First-principles data

[r2SCAN+rVV10] K3RaBr4 [P63/mmc]: nearest neighbours (K–Br) = 3.26 Å, nearest neighbours (Ra–Br) = 3.52 Å
[r2SCAN+rVV10 shifted to the HSE06 gap] NpCs₄O₅ [I4/m]: refractive index at long wavelengths = 1.82, electronic permittivity = 3.30, refractive index at 589 nm = 1.85, birefringence at long wavelengths = 0.047, birefringence at 589 nm = 0.047, Abbe number = 33
[r2SCAN] YAu2Ga3 [C2/m]: unscreened plasma energy of free electrons = 4.43 eV, least unscreened plasma energy over polarisations = 3.26 eV, lowest plasmon = 13.54 eV, plasmonic quality −ε1/ε2 at 633 nm = 0.04, sunlight absorbed by an opaque piece = 37 %, daylight through a 10 nm film = 18 %
[r2SCAN] TiZr₂MgC [P4/mmm]: nearest neighbours (Ti–C) = 2.13 Å, nearest neighbours (Zr–C) = 2.30 Å, nearest neighbours (Mg–Zr) = 3.14 Å
[HSE06] gadolinium gallium garnet (Gd₃Ga₅O₁₂): theoretical band gap = 5.17 eV; vs measured: band gap = 5.66 eV (single crystal, spectroscopic ellipsometry and transmittance)
[r2SCAN shifted to the HSE06 gap] PuK₂F₆ [Immm]: refractive index at 589 nm (along a) = 1.49, refractive index at 589 nm (along b) = 1.51, refractive index at 589 nm (along c) = 1.51
[r2SCAN] Np₂PbO₈ [C2/m]: distance to the next valence band = 0.16 eV
[r2SCAN+rVV10] LaPb₂RbBr₈ [P2/m]: electron density of states mass = 1.2 m_e, effective density of conduction states at 300 K = 3.1e+19 per cm³, distance to the next conduction band = 0.35 eV, hole mass = 2.1 m_e, hole density of states mass = 3.1 m_e, effective density of valence states at 300 K = 1.4e+20 per cm³
[r2SCAN+rVV10] C₁₀H₁₀Cl₂N₂ [P1̄]: formation energy = -0.09 eV per atom
[r2SCAN] Mn₂Cu₃Sr₄O₄S₄ [Ibam]: magnetic moment = 0.00 μB per atom
[r2SCAN] IrFe₃Nb₂ [P6₃/mmc]: nearest neighbours (Fe–Fe) = 2.37 Å, nearest neighbours (Fe–Ir) = 2.52 Å, nearest neighbours (Nb–Fe) = 2.85 Å
[r2SCAN shifted to the HSE06 gap] PdCuRb₂F₆ [I4/mmm]: refractive index at 589 nm (across c) = 1.89, refractive index at 589 nm (along c) = 1.79
[r2SCAN] Al₄PtScGe₂ [R3̄m]: electrons per atom (filled shells, Ge 4s) = 1.3, band centre from the Fermi level (filled shells, Ge 4s) = -9.09 eV, electrons per atom (filled shells, Ge 4p) = 3.3, band centre from the Fermi level (filled shells, Ge 4p) = -3.13 eV
[r2SCAN+U] Na₂Ni(SeO₄)₂·2H₂O [P1̄]: mean Bader charge (Na) = 0.90 e, mean Bader charge (Ni) = 1.42 e, mean Bader charge (H) = 0.64 e, mean Bader charge (Se) = 2.96 e, mean Bader charge (O) = -1.17 e
[r2SCAN] Zn₂CaF₆ [C2/m]: theoretical band gap = 5.14 eV
[HSE06] UGa₂BaBr₈ [P2/m]: theoretical least direct gap = 2.26 eV